r2SCAN gives GdAlF₆ in R3̄ a volume of 15 Å³ per atom. rev-vdW-DF2 gives KTi₂Cl₆ in P3̄1m a volume of 26 Å³ per atom. r²SCAN+D4 gives LiAsSeS in Cc a volume of 21 Å³ per atom. r2SCAN predicts that Li₃O₃(O₂)₂ in Imm2 has a volume of 10 Å³ per atom. PBE predicts that ErRuSn in Imm2 has a volume of 21 Å³ per atom. LDA gives LuThPt₂ in Pmmn a volume of 22 Å³ per atom. r2SCAN gives ReFe₃Si₂ in P3̄m1 a volume of 12 Å³ per atom. r2SCAN gives HfNi₃Be₂ in P6/mmm a volume of 11 Å³ per atom. r²SCAN+rVV10 predicts that sulfuric anhydride (SO₃) in P3₁ has a volume of 13 Å³ per atom. As measured, SO3 (Pna21) has a volume of 14.49 Å³/atom (diffraction). PBE gives CaGdMg2 in Fm-3m a volume of 30 Å³ per atom. PBE predicts that Ta₃Cu₂Si₂ in I4/mmm has a volume of 15 Å³ per atom. r2SCAN predicts that K₄Ra₂SnAs₄ in Cc has a volume of 36 Å³ per atom. r2SCAN gives Hf₁₄Sn in R3̄ a volume of 22 Å³ per atom. r²SCAN+rVV10 gives LiCuTe in F4̄3m a volume of 20 Å³ per atom. PBE predicts that NaReO4 in P6222 has a volume of 21 Å³ per atom. r2SCAN gives dinickel silicide (Ni₂Si) in I4/mcm a volume of 11 Å³ per atom. Experimentally, Ni2Si (P63/mmc) has a volume of 10.51 Å³/atom (diffraction). PBE gives Si₃B₃O₉(BO₃) in P1 a volume of 28 Å³ per atom. r2SCAN predicts that Heusler Cu2ZrAl in Fm-3m has a volume of 15 Å³ per atom. r2SCAN gives Heusler Co2MnGa in Fm-3m a volume of 11 Å³ per atom. r²SCAN+rVV10 gives Rb₂Sr₂Te₃ in I2₁3 a volume of 38 Å³ per atom. r²SCAN+rVV10 predicts that rubidium triborate (RbB₃O₅) in P2₁2₁2₁ has a volume of 12 Å³ per atom. In experiments on RbB3O5 (P212121), the volume is 12.75 Å³/atom (diffraction). r2SCAN gives Sc(OH)2Br in P21/m a volume of 12 Å³ per atom. r²SCAN+D4 predicts that (H₃O)HPCl₃ in P1 has a volume of 18 Å³ per atom. PBE predicts that HfTaVO₆ in P4₂nm has a volume of 12 Å³ per atom.